Calculated properties

crystal; space group; case; functional; calculated electronic band gap [eV]; observed
Rb2K2Na4SeS3; #107; -; HSE06; 3.3; -
Ti2SiMoC4; #156; -; HSE06; 0.0; -
SrBi2Al2O7; #155; -; DD-r²SCANH; 5.9; -
Ag2GeSiS4; #42; -; SCAN; 1.4; -
alpha-As2Te3; C2/m; -; HSE06+D3(BJ); 0.5; band gap = 1.0 eV (298 K)
Ca4GeAs; P4/mmm; on the lattice of Ca4SnAs; PBEsol; 0.0; -
Mg3ZnSe4; Cmmm; -; mBJ; 1.5; -
Tl3InP2Bi2; #5; -; r²SCAN+D3(BJ); 0.0; -
scheelite-type scandium vanadate; #88; +1.5% (001) biaxial strain; HSE06; 4.1; unstrained ScVO4 (I41/amd): optical gap = 3.49 eV (77 K, lowest band of the luminescence excitation spectrum)
zinc-blende cadmium sulfide; -; [001] axis strained uniaxially by -1%; HISS; 2.5; unstrained CdS (sphalerite, F-43m): band gap = 2.4 eV
WTiO4; Imm2; -; HSE06; 0.0; -
Ag4In3GaO8; P-3m1; -; BLYP; 0.5; -
Ca2ZnAl; Cmcm; -; r²SCAN+D3(BJ)-ATM; 0.0; -
BaPbF6; R-3m; -; HSE06; 5.3; -
In3P2As; Imm2; -; B1WC; 1.0; -
TaIrSi; F-43m; -; HSE06; 1.3; -